When In4NiIr (P4/mmm) is calculated with HISS, the calculated energy gap is 0.00 eV.
We ran r2SCAN meta-GGA on Cr3Sr2As2O2 (I-4m2) (under 4 GPa pressure) and found that its average DOS within approximately ±0.2 eV of the Fermi level is 0.282 states/eV per atom, its DOS spin polarization near EF is 13.61 % and its maximum atom-resolved spin moment is 3.306 Bohr magnetons. In the lab, Cr3Sr2As2O2 (I4/mmm) at ambient pressure shows an ordered moment of 3.34 μB (for Cr, neutron powder diffraction).
When In3Pd3Pt3Sc2Zr (Imm2) ((100)-plane biaxial strain: +1%) is calculated with PET-MAD-S 1.6 (machine-learned potential), the V/N is 17.8 Å3/atom.
When CdZnSeTe (R3m) is calculated with PBE0, the calculated energy gap is 2.26 eV.
We ran MEAM (force field) on VPt (P4/mmm) (+1% biaxial strain in the (001) plane) and found that its V/N is 14.3 Å3/atom. Experiment gives unstrained VPt (P4/mmm) a volume of 14.08 Å³/atom (diffraction).
We ran r²SCAN+D3(BJ) on RbLi2H3 (I4/mmm) and found that its one-third of the trace of the high-frequency dielectric tensor is 3.177, its long-wavelength refractive index n∞ averaged over polarisation directions is 1.782 and its birefringence Δn (ne − no) is -0.039.
We ran r2SCAN meta-GGA on Zn2Hg2CdS5 (R3m) and found that its E_f is -0.62 eV/atom.
We ran EAM (force field) on TiFeNiAl (F-43m) (+4.5% biaxial strain in the (001) plane) and found that its V/N is 14.3 Å3/atom.
When In6N3S2O (C2/m) is calculated with r²SCAN+rVV10, the average DOS within approximately ±0.4 eV of the Fermi level is 0.242 states/eV per atom.
We ran PET-MAD-S 1.6+D3(BJ) (machine-learned potential) on PS (C2/c) (at 2 GPa) and found that its lowest optical phonon frequency at Γ (imaginary shown as negative) is 17.15 cm-1.
When Be4SO7 (F-43m) is calculated with DFT (PBEsol), the isotropic shear modulus μ (Hill approximation) is 134.4 GPa, the modulus of elasticity (Hill average) is 330.5 GPa, the second-order elastic constant C11 is 307.8 GPa, the second-order elastic constant C12 is 151.8 GPa, the second-order elastic constant C44 is 193.4 GPa and the Poisson's ratio (Hill) is 0.230.
When CdMg2N2 (C2/m) (in the Mg2ZnN2 lattice) is calculated with HSE06 hybrid DFT, the calculated minimum direct band gap is 2.136 eV.
We ran DFT (PBEsol) on Ag3C3N3TeS2 (Cm) (remark: doubtful: it relaxed to a cell whose proportions differ from the given one's by over 8%) and found that its electron effective mass is 0.50 mₑ.
When L12 Au3Pt is calculated with HSE06 hybrid DFT, the average DOS within approximately ±0.2 eV of the Fermi level is 0.339 states/eV per atom and the mean carrier speed at the Fermi energy is 9.075 10⁵ m/s.
We ran HSE06 hybrid DFT on VTiHfN3 (P3m1) ((0001)-plane biaxial strain: +1.6%) and found that its V/N is 10.0 Å3/atom.
We ran HSE06 hybrid DFT on Mn2YSi2 (I4/mmm) (in the ScMn2Si2 lattice) (remark: doubtful; without LO-TO splitting) and found that its top zone-centre optical mode is 464 cm-1.
When Pd4Mo (R-3m) ((0001)-plane biaxial strain: +1.5%) is calculated with r2SCAN meta-GGA, the perpendicular strain ε⊥ along the (0001) normal is -1.027 %.
When ilmenite-type MgGeO3 (R-3) (-1% uniaxial strain along [0001]) is calculated with HSE06 hybrid DFT, the calculated energy gap is 5.97 eV. When unstrained MgGeO3 (Pbca) is measured, the optical gap is 5.68 eV (polycrystal, 295 K, diffuse reflectance).
When Zn2Hg3Te5 (I-4m2) is calculated with Stillinger-Weber (force field), the second-order elastic constant C44 is 17.82 GPa, the Poisson's ratio (Hill) is 0.343, the longitudinal sound velocity vl (polycrystalline) is 3.062 km s⁻¹, the transverse elastic wave velocity in the polycrystal is 1.495 km s⁻¹ and the elastic-constant Debye temperature TD is 158.4 K.
We ran r²SCAN+D3(BJ)-ATM on K3AuSe2 (R-3c) (remark: doubtful: it includes the strain energy of another functional's geometry) and found that its E_f is -1.13 eV/atom.
We ran DFT (PBEsol) on ZnK2MgH4F2 (I4/mmm) and found that its bulk modulus B is 44 GPa.
When Ni2RuW (I-4m2) is calculated with revTPSS, the average DOS within approximately ±0.2 eV of the Fermi level is 0.874 states/eV per atom and the mean carrier speed at the Fermi energy is 2.828 10⁵ m/s.
We ran PET-OMAD-S (machine-learned potential) on Al6P4AsSb (P3m1) and found that its second-order elastic constant C44 is 25.07 GPa, its Poisson's ratio (Hill) is 0.309, its Vickers hardness (empirical model) is 4.798 GPa, its longitudinal sound velocity vl (polycrystalline) is 6.171 km s⁻¹, its transverse elastic wave velocity in the polycrystal is 3.243 km s⁻¹ and its elastic-constant Debye temperature TD is 384.8 K.
When eta-Mn3N2 (I4/mmm) (-2.4% uniaxial strain along [001]) is calculated with HSE06 hybrid DFT, the calculated energy gap is 0.00 eV.
When Cd3BeS4 (I-42m) is calculated with PET-OMAD-S (machine-learned potential), the lowest optical phonon frequency at Γ (imaginary shown as negative) is 64.36 cm-1, the lattice thermal conductivity at 300 K, averaged over x, y and z is 7.650 W/(m·K), the κ_lat ⊥ c at 300 K is 7.940 W/(m·K), the c-axis lattice thermal conductivity at 300 K is 7.069 W/(m·K) and the average lattice thermal conductivity of the isotopically pure crystal at 300 K is 7.888 W/(m·K).
When Al3PtY3Si2 (P-62m) is calculated with HSE06 hybrid DFT, the bulk modulus B is 106 GPa.
When SnS2 (I-42d) is calculated with r2SCAN meta-GGA, the static dielectric constant ε0 is 8.5. In experiments on SnS2 (P-3m1), the static permittivity is 17.8 (in the basal plane).
We ran r2SCAN meta-GGA on AlB2-type NbB2 and found that its average DOS within approximately ±0.4 eV of the Fermi level is 0.335 states/eV per atom, its direction-averaged Drude plasma frequency is 8.624 eV, its in-plane Drude plasma frequency is 8.488 eV, its c-axis Drude plasma frequency is 8.889 eV, its orientation-averaged ρλ product is 6.038 10⁻¹⁶ Ω m² and its resistivity–mean free path product in the basal plane is 6.138 10⁻¹⁶ Ω m².
When HgK2SiSe4 (I-42m) (uniaxial strain ε = +1.2% along [001]) is calculated with r2SCAN meta-GGA, the lattice constant a is 8.011 Å, the lattice parameter c is 6.941 Å, the density is 4.644 g/cc, the average nearest-neighbor distance ⟨dNN⟩ is 2.616 Å, the shortest K–neighbor distance in the first coordination shell is 3.332 Å and the maximum distance from K to its first-shell neighbors is 4.005 Å.
When LaSeF (P-6m2) is calculated with HSE06 hybrid DFT, the calculated energy gap is 2.20 eV. As measured, LaSeF (P4/nmm) has a band gap of 2.2 eV.
We ran r2SCAN meta-GGA on InMg2Rh3 (P4/mmm) and found that its E_f is -0.53 eV/atom.
We ran r2SCAN meta-GGA on BiRa4P3H4 (R3m) and found that its V/N is 29.3 Å3/atom.